Calculated properties

According to DFT (LDA), Al4PBiSb2 [P-4m2] has a second-order elastic constant C13 of 45.29 GPa, a second-order elastic constant C33 of 85.27 GPa, a second-order elastic constant C44 of 38.37 GPa, an isotropic Poisson ratio (VRH) of 0.280, a vL (polycrystal) of 4.695 km/s and a polycrystalline transverse sound velocity of 2.595 km/s.
According to DFT-HSE06, stannite Cu2CdSnTe4 (under uniaxial strain of +2.25% in the [100] direction, other dimensions fixed) has a computed band gap of 0.7 eV.
According to DFT-r2SCAN, Sr2V2O7 [C2/m] has a ΔHf of -3.0 eV/atom.
At the PET-MAD-S 1.6 (machine-learned potential) level, LaCuZnAl2 [I-4m2] shows a mean atomic volume of 19 Å³/atom.
According to MS0, MgLa2Zn [Fm-3m] has a ΔHf of -0.2 eV/atom.
According to TASK, Li4AuBr5 [R3m] has a harmonic mean of the directional hole effective masses of 1.901 m₀.
According to evGW0@r2SCAN, GaSb [P42/mnm] has a computed band gap of 0.7 eV. In experiments on GaSb (phase not stated), the band gap is 0.7 eV (direct, Γ15v-Γ1c transition).
According to HISS+SOC, Hg2SeTe [P3m1] (remark: doubtful: the k-mesh, or the interpolation on it, may be too coarse) has a computed band gap of 0.3 eV.
According to DFT-HSE06, ZrTiAu [Imma] (cell parameters taken from ZrTiIr) has a DOS within ~0.2 eV of EF of 0.989 states/eV per atom.
According to DFT-PBEsol, ZnS [P3m1] (-1% biaxial strain in the (10-10) plane) has a mean atomic volume of 19 Å³/atom. In the lab, unstrained ZnS (8-layer polytype, P63mc) shows a volume of 19.71 Å³/atom (diffraction).
At the DFT-r2SCAN level, PtSiS [Pca21] (at 15 gigapascals) shows an a of 5.651 angstrom, a lattice parameter b of 5.727 angstrom, a c lattice constant of 5.601 angstrom, a density ρ of 9.352 g/cc, an average nearest-neighbor distance of 2.228 angstrom and a d_min(S–first shell) of 2.177 angstrom.
At the DFT-PBEsol level, KRbAuBr3Cl [Pm] shows a ΔHf of -1.2 eV/atom.